[HSE06] hexagonal Ti4AuInC2 (space group #187): theoretical band gap = 0.0 eV
[PBEsol] monoclinic K2CaBr4 (space group #12): enthalpy of formation = -2.0 eV per atom
[r2SCAN] hexagonal Mg3Pd2CuGa3 (space group #189): volumetric mass density = 6.467 g/cm^3, mean nearest-neighbour (NN) spacing = 2.647 Å, cell parameter a = 7.289 Å, c = 3.117 Å, avg. NN distance at the Cu site (9 neighbors) = 2.639 Å
[MS0] tetragonal Ta4ON (space group #119): enthalpy of formation = -1.0 eV per atom
[vdW-DF2] kesterite Ag2ZnGeS4 (space group I-4): enthalpy of formation = -0.5 eV per atom; vs measured: Ag2ZnGeS4 (phase not stated): formation enthalpy -449.2 kJ/mol (298.15 K, from equilibrium with GeS, GeS2 and ZnS, extrapolated from about 500 K, EMF of galvanic cells)
[PBEsol] tetragonal HfTaMo2 (space group #123): softest optical mode frequency at q = 0 (negative if unstable) = 92.40 cm-1, phonon resistivity ρph perpendicular to c at T = 300 K = 12.88 μΩ-cm, phonon-induced electrical resistivity in the c direction at 300 K = 13.40 μΩ-cm, dimensionless electron–phonon coupling λel-ph = 0.746, electronic mean free path at T = 300 K = 4.812 nm
[HSE06] ilmenite-type CaSnO3, -1% strain applied along the [11-20] axis: cell volume per atom = 13 Å³ per atom; vs measured: unstrained CaSnO3 (R-3): volume 13.29 Å³/atom (diffraction)
[PBEsol] tetragonal AlSbO4 (space group #82): cell volume per atom = 19 Å³ per atom
[HSE06] tetragonal LuSc2InN (space group #123) (remark: doubtful: it includes the strain energy of another functional's geometry): enthalpy of formation = -1.2 eV per atom
[r2SCAN] trigonal HfVInC (space group #164): enthalpy of formation = -0.6 eV per atom
[TASK] SrAsH (space group P21/m): theoretical band gap = 1.6 eV
[SevenNet-l3i5 (machine-learned potential)] triclinic Mn2As3P5 (space group #1): enthalpy of formation = -0.3 eV per atom
[PBEsol] trigonal ZrNiCuAl (space group #164): softest optical mode frequency at q = 0 (negative if unstable) = 125.2 cm-1, phonon resistivity ρph perpendicular to c at T = 300 K = 25.46 μΩ-cm, phonon-induced electrical resistivity in the c direction at 300 K = 48.62 μΩ-cm, dimensionless electron–phonon coupling λel-ph = 0.273, electronic mean free path at T = 300 K = 5.871 nm
[EAM (force field)] Au3Ag (space group I4/mmm): cell volume per atom = 17 Å³ per atom
[LDA] RbGeH2 (space group C2): enthalpy of formation = -0.2 eV per atom
[r2SCAN] Mg5Y3 (space group I4/mmm), on the lattice of Mg5Sc3: density of states within about 0.2 eV of the Fermi energy = 0.673 states/eV per atom